Calculations on the copper aluminum sulfide Cu2AlS3 (Cc, No. 9) with Boltzmann equation in r2SCAN yield a mean width of the phonons, as a share of their frequency, at 300 K by the Boltzmann equation in r2SCAN of 2.15 %.
With DFT-r2SCAN, we obtain for the scandium indium oxide Sc3InO6 (Cmc21, No. 36) a volume of 12 Å³ per atom.
With HSE06 with spin-orbit coupling where it matters, over all directions, we obtain for SrAu2SiSe4 (C2221, No. 20) (carriers: electrons) a mean electron mass of 0.30 electron masses.
With DFT-r2SCAN, we obtain for the strontium scandium oxide Sr2ScO3 (Immm, No. 71) an energy of formation of -2.9 eV per atom.
Experiment gives FeSbS (P21/c) a volume of 16.59 Å³/atom (diffraction). With DFT-r2SCAN, we obtain for arsenopyrite-type FeSbS a volume of 16 Å³ per atom.
With r2SCAN+rVV10, we obtain for the (100) surface of Na3Cd2In9 (Immm) a surface energy of 0.6 J/m².
With r2SCAN+rVV10, we obtain for the (100) surface of Mg2CdZnS4 (Pmn21) a surface energy of 0.7 J/m².
With r2SCAN+rVV10, we obtain for the (102) face of Sc2CoCuSn2 intermetallic (Pmc21, No. 26) a surface energy of 1.5 J/m².
With DFT-r2SCAN, we obtain for Ti4C3S (P63/mmc, No. 194) a shear modulus of 166 GPa and a Young's modulus of 398 GPa.
With r2SCAN+rVV10, we obtain for the (110) face of silver magnesium aluminum sulfide AgMg2AlS4 (Pmn21, No. 31) a surface energy of 0.6 J/m².
With r2SCAN+U, we obtain for PdV2O6 (P42/mnm) a shear modulus of 109 GPa and a Young's modulus of 286 GPa.
With G₀W₀@r2SCAN, we obtain for beta-Li2TiO3 (C2/c) a theoretical least direct gap by G0W0 with spin-orbit coupling of 5.53 eV and a theoretical excess of the least direct gap over the band gap by G0W0 with spin-orbit coupling of 0.19 eV.
With DFT-r2SCAN, we obtain for PrCuCd intermetallic (P-62m, No. 189) a volume of 23 Å³ per atom.
Calculations on the magnesium platinum oxide Mg2Pt3O8 (P63mc, No. 186) with DFT-r2SCAN yield a net moment of 0.0 μB per atom.
With r2SCANh, we obtain for the potassium tantalum oxide K2Ta4O11 (R-3c, No. 167) (remark: without LO-TO splitting) a top optical phonon of 915 cm⁻¹.
Calculations on AuAl intermetallic (P21/m, No. 11) with DFT-PBEsol yield a volume of 17 Å³ per atom.
Calculations on the scandium indium telluride ScInTe3 (Cmc21, No. 36) with r2SCAN+rVV10, without spin-orbit coupling, over all directions yield a mean electron mass of 0.52 electron masses.
As measured, SnS (Pnma) has a band gap of 1.06 eV (single crystal, XPS and inverse photoemission). With rev-vdW-DF2, we obtain for β-SnS (Cmcm, No. 63) a theoretical band gap of 0.3 eV.
Measurements on GaAs (F-43m) find an electronic permittivity of 10.89 (300 K). With DFT-r2SCAN, we obtain for the gallium arsenide GaAs an electronic permittivity by r2SCAN of 11.67.
With DFT-r2SCAN, we obtain for hexagonal Y2O2S (P-3m1) a lattice thermal conductivity in r2SCAN at 300 K in the best direction of 17.51 W/(m K).
Calculations on AlAsO4 (I-4, No. 82) with DFT-r2SCAN yield an electronic permittivity by r2SCAN of 2.30.
With anisotropic Eliashberg theory in r2SCAN, we obtain for the copper indium selenide CuIn2Se4 (I-4, No. 82) a superconducting temperature by anisotropic Eliashberg theory in r2SCAN of 0.0 K.
With B3LYP, we obtain for PbZr2O6 (P-31m) a theoretical band gap of 3.0 eV.
Calculations on LuNiSi2 (Cmcm) with Ziman's formula (on r2SCAN's electron-phonon coupling, with PBEsol's spin-orbit correction) yield a rise of the phonon-limited resistivity with temperature at 300 K in r2SCAN, with any correction for spin-orbit coupling of 0.381 % per K.